BaMg2Ni3 in P4/mmm by r²SCAN => density of states within about 0.2 eV of the Fermi energy 0.773 states/eV per atom
BaLaMn2S5 in P4/mmm by PBEsol => density of states within about 0.2 eV of the Fermi energy 0.352 states/eV per atom, spin polarisation near the Fermi level -3.65 %, largest single-site spin moment (m_max) 3.694 Bohr magnetons, MAE per atom (> 0 for easy axis) 0.013 meV per atom, uniaxial magnetocrystalline anisotropy constant Ku (positive for easy axis) 0.098 MJ/m³, μ_orb of the most magnetic element 0.002 Bohr magnetons
alpha-Co in P63/mmc, uniaxially strained by -1.6% along [1-100] by TM => density of states within about 0.2 eV of the Fermi energy 0.840 states/eV per atom, spin polarisation near the Fermi level -65.97 %, largest single-site spin moment (m_max) 1.629 Bohr magnetons, energy relative to the unstrained structure 2.466 meV per atom, uniaxial stress (tension positive) -4.400 GPa [observed: unstrained Co (P63/mmc): ordered moment 1.71 μB (powder, for Co)]
Hf3S4SeTe in P3m1, (0001)-plane biaxial strain: +1.6%, cell clamped out of plane by N12 => density of states within about 0.2 eV of the Fermi energy 0.221 states/eV per atom
SnSe in Pm-3m by r²SCAN => density of states within about 0.2 eV of the Fermi energy 0.480 states/eV per atom, mean Fermi velocity ⟨vF⟩ 6.550 10⁵ m/s
Ga4NiPdTi2 in Amm2 by MGGAC => density of states within about 0.2 eV of the Fermi energy 0.601 states/eV per atom
Sn7In2 in P-31m, (0001)-plane biaxial strain: +1%, cell clamped out of plane by r²SCAN => density of states within about 0.2 eV of the Fermi energy 0.429 states/eV per atom, mean in-plane stress (negative in compression) 1.115 GPa
Cu4Al3 in I4/mmm by SCAN => density of states within about 0.2 eV of the Fermi energy 0.183 states/eV per atom